{"formula": "strontium zinc oxysulfide (SrZnOS)", "sg": "P6_3mc", "case": "(21-30) surface plane", "xc": "DFT (r2SCAN)", "surface energy σ [J/m²]": 0.69}
{"formula": "Ta3SiC", "sg": "Cmcm", "case": "(130) surface", "xc": "DFT (r2SCAN)", "r2SCAN-calculated energy of nondissociative adsorption of NH3 [eV]": -1.16}
{"formula": "KNd(SO4)2", "sg": "C2/m", "xc": "hybrid DFT (HSE06)", "remark": "4f levels left out", "calculated direct gap Eg^dir [eV]": 7.42}
{"formula": "LiGeSbTe3", "sg": "P3m1", "xc": "r²SCAN+rVV10", "average volume per atom [Å3/atom]": 27.8}
{"formula": "BaBAsO5", "sg": "P3121", "xc": "DD-RSH-CAM", "calculated band gap energy Eg from DD-RSH-CAM [eV]": 8.27}
{"formula": "Fe3AlSi2", "sg": "P-3m1", "case": "(0001) surface, no spin", "xc": "DFT (r2SCAN)", "WF [eV]": 4.67}
{"formula": "scheelite-type strontium tungstate", "xc": "r²SCAN+rVV10", "average volume per atom [Å3/atom]": 14.4}
{"formula": "Fe2GeO5", "sg": "P-1", "xc": "r²SCANh", "average volume per atom [Å3/atom]": 10.9}
{"formula": "TbAgSe2", "sg": "I4_1md", "xc": "hybrid DFT (HSE06)", "remark": "4f levels left out", "calculated direct gap Eg^dir [eV]": 2.54}
{"formula": "nickel(II) telluride (NiTe)", "sg": "R-3m", "xc": "r²SCAN+rVV10", "average volume per atom [Å3/atom]": 19.7, "observed": "NiTe (P63/mmc): volume = 18.15 Å³/atom (diffraction)"}
{"formula": "M'-erbium tantalate", "xc": "DFT (r2SCAN)", "density ρ [g/cm3]": 9.54, "signed distance to the hull of all other phases (positive above) [meV per atom]": -69}
{"formula": "Sc3TaO7", "sg": "C222_1", "xc": "hybrid DFT (HSE06)", "calculated bandgap [eV]": 5.09}